First-principles data

According to PET-OMat-S (machine-learned potential), HfO$_4$Zr in P-4m2, no. 115 ((001)-plane biaxial strain: +1.6%) has an atomic volume of 11.7 Å³/atom.
At the LDA level, As$_2$S$_3$Sb$_2$Te$_3$ in Cm, no. 8 shows an atomic volume of 25.2 Å³/atom.
According to GGA-PBEsol, Al$_4$AsP$_2$Sb in Pmm2, no. 25 ((010)-plane biaxial strain: -3%) has an atomic volume of 22.2 Å³/atom.
At the LDA level, CoPt in Pm-3m, no. 221 shows an atomic volume of 12.8 Å³/atom. In experiments on CoPt (P4/mmm), the volume is 13.34 Å³/atom (diffraction).
At the CHGNet 0.3.0 (machine-learned potential) level, Fe$_2$NiPt in Pmm2, no. 25 ((010)-plane biaxial strain: -0.5%) shows an atomic volume of 12.5 Å³/atom.
At the GFN1-xTB (tight binding) level, Ge$_3$Sn in R3m, no. 160 (-1% uniaxial deformation along [0001]) shows an atomic volume of 26.1 Å³/atom.
According to LDA, SSeZn$_2$ in P3m1, no. 156 (-1% uniaxial deformation along [11-20]) has an atomic volume of 19.9 Å³/atom.
According to GGA-PBE, YCo4B4 in P42/nmc has an atomic volume of 9.7 Å³/atom.
At the revPBE+D4+SOC level, AlAs$_3$GaIn in Imm2, no. 44 shows an atomic volume of 24.3 Å³/atom.
According to PBE+D4, Al$_2$SSe in R3m, no. 160 ((0001)-plane biaxial strain: -1.2%) has an atomic volume of 22.3 Å³/atom.
According to PET-OMat-S (machine-learned potential), HfO$_4$Se in P2/m, no. 10 (at p = 7.5 GPa) has an atomic volume of 11.9 Å³/atom.
At the LDA level, F$_2$HY in P4/mmm, no. 123 shows an atomic volume of 19.3 Å³/atom.